Simulation summary

Formula; Symmetry; System; Theory; Result; measured
trigonal Fe2Co19Pd9 intermetallic; P31m, trigonal; close pair; EAM (force field); interaction energy of the pair (negative for attraction) 0.021 eV; -
orthorhombic bismuth selenoiodide; Pnma, orthorhombic; -; r2SCAN; volume 35 Å³ per atom; volume = 32.34 Å³/atom (293 K, diffraction)
tetragonal CoPtNi3Al5 intermetallic; P4mm, tetragonal; neutral Al monovacancy (V(Al)) (site 5 of 5), 40-atom cell; r2SCAN; density of states within about 0.4 eV of the Fermi level 0.469 states/eV per atom; -
triclinic Ba3Hf3As2P4; P-1, triclinic; -; HISS; calculated band gap 0.0 eV; -